DFT results

When rhombohedral V₂GaC (space group R-3m, rhombohedral) is calculated with vdW-DF3-opt1, the average volume per atom is 11.8 Å^3/atom. We ran GGA-PBEsol on orthorhombic MnCoSi (+1% biaxial strain in the (001) plane) and found that its average volume per atom is 11.7 Å^3/atom. In experiments on unstrained MnCoSi (Pnma), the volume is 12.27 Å³/atom (diffraction). When trigonal HfZr₃Sb₂P₂ (space group P3m1, trigonal) (-1% biaxial strain in the (10-10) plane) is calculated with GGA-PBEsol, the average volume per atom is 20.2 Å^3/atom. When triclinic Ir₂RhSe₈ (space group P-1, triclinic) is calculated with GGA-PBEsol, the average volume per atom is 19.2 Å^3/atom. We ran r²SCAN on monoclinic Lu₂Re₂C₃ (space group C2/m, monoclinic) and found that its average volume per atom is 13.8 Å^3/atom. When BaTiS3 (space group P4mm) is calculated with HSE, the average volume per atom is 22.3 Å^3/atom. In the lab, BaTiS3 (P63/mmc) shows a volume of 22.92 Å³/atom (diffraction). We ran PET-OMAD-S+D3(BJ) (machine-learned potential) on monoclinic C₆H₇NO₃ (space group P2₁/m, monoclinic) and found that its average volume per atom is 9.0 Å^3/atom. In experiments on C6H7NO3 (P21/m), the volume is 9.54 Å³/atom (200 K, diffraction). We ran HSE on rhombohedral Sc₂Al₂GaN₅ (space group R-3m, rhombohedral) and found that its average volume per atom is 9.7 Å^3/atom.